Experiment gives V3Ge (Pm-3n) a volume of 13.65 Å³/atom (diffraction). When A15 V3Ge (Pm-3n) is calculated with HSE, the volume is 13 Å³ per atom.
We ran HSE on Au4Sr4As3P (Imm2) and found that its calculated band gap is 0.7 eV.
We ran r2SCAN+D3(BJ)-ATM on zinc-blende InP (F-43m) (+2.4% uniaxial strain along [110], other dimensions held) and found that its energy relative to the unstrained cell is 5.501 meV/atom and its uniaxial stress, positive in tension is 2.829 GPa.
We ran MS1 on Y2ZnCo3 (R-3m) (remark: doubtful: it relaxed to a cell whose proportions differ from the given one's by over 8%) and found that its formation energy is -0.3 eV per atom.
We ran r²SCAN on MoP (P-6m2) (+1.5% biaxial strain in the (11-20) plane) and found that its lowest optical phonon at the zone centre (negative if imaginary) is 380.8 cm⁻¹.
We ran MS2 on marcasite FeTe2 (at 4.5 GPa) and found that its calculated smallest direct gap is 0.890 eV.
We ran r²SCAN on WTiP2 (P-3m1) and found that its lowest optical phonon at the zone centre (negative if imaginary) is 200.7 cm⁻¹, its resistivity from phonons at 300 K (in the basal plane) is 37.13 μΩ cm, its resistivity from phonons at 300 K (along c) is 47.33 μΩ cm, its electron-phonon coupling constant λ is 0.450 and its electrons' mean free path at 300 K is 5.104 nm.
When Ga2AgSbTe2 (I-4m2) is calculated with PBE0+SOC, the calculated smallest direct gap is 0.796 eV.